DFT results

* LuIn2 [#191]: LDA mean density of states in a window of roughly ±0.2 eV centred on EF 0.410 states/eV per atom, mean Fermi velocity ⟨vF⟩ 6.146 10⁵ m/s
* Mn2NiIn3 [P4/mmm]: MS-B86bl mean density of states in a window of roughly ±0.2 eV centred on EF 0.567 states/eV per atom, spin polarisation near the Fermi level -35.46 %, maximum spin magnetic moment on a single atom 3.398 μ_B
* MnFePt3Ni3 [#12]: LDA mean density of states in a window of roughly ±0.2 eV centred on EF 0.895 states/eV per atom, spin polarisation near the Fermi level -20.99 %, maximum spin magnetic moment on a single atom 3.215 μ_B
* La2NBi [P4/nmm]: rSCAN mean density of states in a window of roughly ±0.2 eV centred on EF 0.082 states/eV per atom
* 3R-Nb2CS2, +1.6% uniaxial strain along [11-20]: r²SCAN+rVV10 mean density of states in a window of roughly ±0.2 eV centred on EF 0.315 states/eV per atom
* L10 FePt [#123]: TM mean density of states in a window of roughly ±0.2 eV centred on EF 0.610 states/eV per atom, mean Fermi velocity ⟨vF⟩ 5.334 10⁵ m/s, spin polarisation near the Fermi level -38.97 %, maximum spin magnetic moment on a single atom 2.936 μ_B [measured: ordered moment = 2.8 μB (for Fe, by neutron diffraction, on a bulk sample)]
* TiMo2TaSi4 [#25], +2.4% biaxial strain in the (100) plane: AM05 mean density of states in a window of roughly ±0.2 eV centred on EF 0.481 states/eV per atom
* WP2 [#36]: vdW-DF-cx mean density of states in a window of roughly ±0.2 eV centred on EF 0.177 states/eV per atom
* LiMgLa2Ru2Si4 [#21], +3% biaxial strain in the (001) plane: HSE06 mean density of states in a window of roughly ±0.2 eV centred on EF 0.558 states/eV per atom, strain energy 17.61 meV atom⁻¹, half-trace of the in-plane stress tensor (compression negative) 4.893 GPa
* LaVO3 [#74]: PBEsol+SOC mean density of states in a window of roughly ±0.2 eV centred on EF 0.745 states/eV per atom, maximum spin magnetic moment on a single atom 1.256 μ_B, maximum absolute m_orb over all atomic sites 0.034 μ_B [measured: LaVO3 (phase not stated): ordered moment = 1.3 μB (for V, C-type antiferromagnetic phase, approximate)]
* Nb5MnAu4 [P4/mmm]: optB86b-vdW mean density of states in a window of roughly ±0.2 eV centred on EF 0.957 states/eV per atom
* HfCdGa2 [#123], on the lattice of HfZnGa2: MS-PBEl mean density of states in a window of roughly ±0.2 eV centred on EF 0.278 states/eV per atom, mean Fermi velocity ⟨vF⟩ 8.540 10⁵ m/s
* Ni2Al3 [I4/mmm], +2.4% uniaxial strain along [100]: LDA mean density of states in a window of roughly ±0.2 eV centred on EF 0.266 states/eV per atom
* Sr2InBi5 [Cmmm]: HSE06 mean density of states in a window of roughly ±0.2 eV centred on EF 0.420 states/eV per atom
* VMoNi8 [#83], +1.6% uniaxial strain along [100]: vdW-DF-C09 mean density of states in a window of roughly ±0.2 eV centred on EF 1.170 states/eV per atom
* Ni2AgAl4 [#166]: r²SCAN+rVV10 mean density of states in a window of roughly ±0.2 eV centred on EF 0.400 states/eV per atom
* hcp Ni [P63/mmc], +1.5% shear strain between [0001] and [1-100]: GGA-PBEsol mean density of states in a window of roughly ±0.2 eV centred on EF 1.965 states/eV per atom, mean Fermi velocity ⟨vF⟩ 2.173 10⁵ m/s, spin polarisation near the Fermi level -83.27 %, maximum spin magnetic moment on a single atom 0.704 μ_B, strain energy 0.455 meV atom⁻¹, shear stress 0.959 GPa [measured: unstrained Ni (fcc, Fm-3m): ordered moment = 0.6 μB (for Ni, 0 K, neutron diffraction)]
* Cu3In2 [#164]: SG4 mean density of states in a window of roughly ±0.2 eV centred on EF 0.245 states/eV per atom
* Ag2AuSn [#156]: GGA-PBEsol mean density of states in a window of roughly ±0.2 eV centred on EF 0.305 states/eV per atom
* VSe [P63/mmc], +2.4% uniaxial strain along [1-100]: LDA (remark: not the ground state) mean density of states in a window of roughly ±0.2 eV centred on EF 1.173 states/eV per atom, mean Fermi velocity ⟨vF⟩ 2.078 10⁵ m/s, spin polarisation near the Fermi level 62.72 %, maximum spin magnetic moment on a single atom 2.066 μ_B
* MgZnSi [P63/mmc]: HSEsol mean density of states in a window of roughly ±0.2 eV centred on EF 0.101 states/eV per atom
* UPt2Ge2 [P4/nmm]: LDA+SOC mean density of states in a window of roughly ±0.2 eV centred on EF 1.599 states/eV per atom, maximum spin magnetic moment on a single atom 1.447 μ_B, maximum absolute m_orb over all atomic sites 2.810 μ_B
* Ag2IrI6 [#148]: r²SCAN+D3(BJ) mean density of states in a window of roughly ±0.2 eV centred on EF 0.961 states/eV per atom, Voigt–Reuss–Hill shear modulus 7.28 GPa, Young's modulus (Voigt–Reuss–Hill average) 19.63 GPa, elastic stiffness c11 45.41 GPa, elastic stiffness c12 27.53 GPa, elastic stiffness c13 11.47 GPa
* CaScZn2Ge2 [#164]: LDA mean density of states in a window of roughly ±0.2 eV centred on EF 0.383 states/eV per atom
* Nb5W4Co [#123], +3% biaxial strain in the (100) plane, other dimensions held: GAM (remark: not the ground state; doubtful) mean density of states in a window of roughly ±0.2 eV centred on EF 0.853 states/eV per atom
* Ag3Al5 [#8], +2% biaxial strain in the (001) plane: LDA mean density of states in a window of roughly ±0.2 eV centred on EF 0.292 states/eV per atom
* Fe2CoB2 [#127]: HSE06 mean density of states in a window of roughly ±0.2 eV centred on EF 0.186 states/eV per atom, spin polarisation near the Fermi level -21.91 %, maximum spin magnetic moment on a single atom 2.654 μ_B
* In3AsSb2 [#8], +1.6% uniaxial strain along [010], other dimensions held: GGA-PBEsol mean density of states in a window of roughly ±0.2 eV centred on EF 0.401 states/eV per atom
* RuCoCuAl [#99], +3% shear strain between [001] and [110]: vdW-DF mean density of states in a window of roughly ±0.2 eV centred on EF 1.229 states/eV per atom, mean Fermi velocity ⟨vF⟩ 2.545 10⁵ m/s, spin polarisation near the Fermi level -35.39 %, maximum spin magnetic moment on a single atom 0.913 μ_B
* CdPt5Pd2 [#139], +5.4% shear strain between [001] and [100]: TASK mean density of states in a window of roughly ±0.2 eV centred on EF 1.031 states/eV per atom
* ZnRhTe [#216]: LDA mean density of states in a window of roughly ±0.2 eV centred on EF 0.486 states/eV per atom, mean Fermi velocity ⟨vF⟩ 6.085 10⁵ m/s
* CaMg2Au2 [I4/mmm]: PBEsol+U+SOC mean density of states in a window of roughly ±0.2 eV centred on EF 0.423 states/eV per atom